Compound & Symmetry & Case & Method & Remark & Result & experimental value \\
\hline
LaTi$_{2}$SnC & P4/mmm & - & SCAN+rVV10 & - & spin polarisation near the Fermi level 38.22 %; largest spin moment on one atom 0.903 μB & - \\
BeMg$_{3}$TeS$_{3}$ & R3m & - & r²SCAN+D4 & - & calculated smallest direct gap 2.397 eV & - \\
Ga$_{2}$S$_{2}$Te & I4$_{1}$md & biaxially strained by -0.75% in the (110) plane & DFT-LDA & - & calculated smallest direct gap 2.007 eV & - \\
K$_{2}$Ag$_{2}$Cd$_{2}$SeS$_{3}$ & P1 & - & hybrid DFT (HSE06) & - & calculated band gap 2.81 eV & - \\
GaAl$_{2}$As$_{3}$ & C222$_{1}$ & - & SCAN & doubtful: it includes the strain energy of another functional's geometry & formation energy -0.52 eV/atom & - \\
GaBr$_{2}$I & C2/m & - & r²SCAN+rVV10 & - & mean distance from the Ga site to its 10 nearest neighbours 3.418 Å & - \\
TiRuNiAl & F-43m & - & PET-OMat-S (machine-learned potential) & - & formation energy -0.68 eV/atom & - \\
Cu2HgSnS4 & I-42m & - & hybrid DFT (HSE06) & - & calculated band gap 0.81 eV & band gap 0.83 eV (powder, UV/Vis/NIR diffuse reflectance) \\
Mg$_{4}$RhPd$_{2}$Au & R$\bar{3}$m & +2% [0001] uniaxial strain & HISS+SOC & - & calculated band gap 0.00 eV & - \\
ordered Zn$_{0.5}$Hg$_{0.5}$O & C2/c & biaxially strained by -3% in the (001) plane & DFT (PBEsol) & - & lowest optical phonon at the zone centre (negative if imaginary) 42.46 cm⁻¹ & - \\
Al$_{2}$SiTe & I$\bar{4}$2d & - & DFT (PBEsol) & doubtful & static dielectric constant 13.6 & - \\
Ga2Al2BP5 & R3m & +0.5% biaxial strain in the (10-10) plane & DFT (r2SCAN) & - & lowest optical phonon at the zone centre (negative if imaginary) 69.80 cm⁻¹ & - \\
tungsten trioxide & P$\bar{4}$2$_{1}$m & biaxially strained by +1.5% in the (001) plane & DFT (PBEsol) & without LO-TO splitting & highest zone-center phonon 1025 cm-1 & - \\
PtNiCuRu & Pmmm & - & DFT (PBEsol) & - & density of states within about 0.4 eV of the Fermi level 1.497 states/eV per atom; highest zone-centre vibration of the computed cell 282.1 cm⁻¹ & - \\
PtRhCuAl$_{3}$ & Pmm2 & - & r²SCAN-L & doubtful: it includes the strain energy of another functional's geometry & formation energy -0.41 eV/atom & - \\
Cd$_{6}$S$_{4}$SeTe & P3m1 & - & hybrid DFT (HSE06) & - & calculated band gap 0.66 eV & - \\
LaNi2P2 & I4/mmm & on the lattice of ZrNi2P2 & DFT (r2SCAN) & - & density of states within about 0.2 eV of the Fermi level 0.278 states/eV per atom & - \\
Au2SnCuIn2 & C2 & - & r²SCAN-L & - & density of states within about 0.2 eV of the Fermi level 0.358 states/eV per atom & - \\
CaAuAlSi₂ & I4̄m2 & - & AM05 & - & lowest optical phonon at the zone centre (negative if imaginary) -84.90 cm⁻¹ & - \\
In$_{2}$GaSb$_{3}$ & P3m1 & - & DFT (r2SCAN) & - & density of states within about 0.2 eV of the Fermi level 0.024 states/eV per atom & - \\
cobalt monoboride & Pnma & - & hybrid DFT (HSE06) & - & lowest optical phonon at the zone centre (negative if imaginary) 197.0 cm⁻¹ & - \\
GeSi$_{5}$ & P3m1 & at a pressure of 1 GPa & PET-MAD-S 1.6 (machine-learned potential) & - & mean lattice thermal conductivity at 300 K 71.58 W/(m K); lattice thermal conductivity across the c axis at 300 K 81.90 W/(m K); lattice thermal conductivity along the c axis at 300 K 50.92 W/(m K); mean lattice thermal conductivity at 300 K with a single isotope of each element 80.86 W/(m K) & - \\
WNb$_{5}$ & C2/m & - & SG4 & - & calculated band gap 0.00 eV & - \\
Hf$_{5}$Ga$_{2}$C$_{3}$ & R$\bar{3}$m & at a pressure of 12 GPa & PET-OMAD-S (machine-learned potential) & without LO-TO splitting & highest zone-center phonon 667 cm-1 & - \\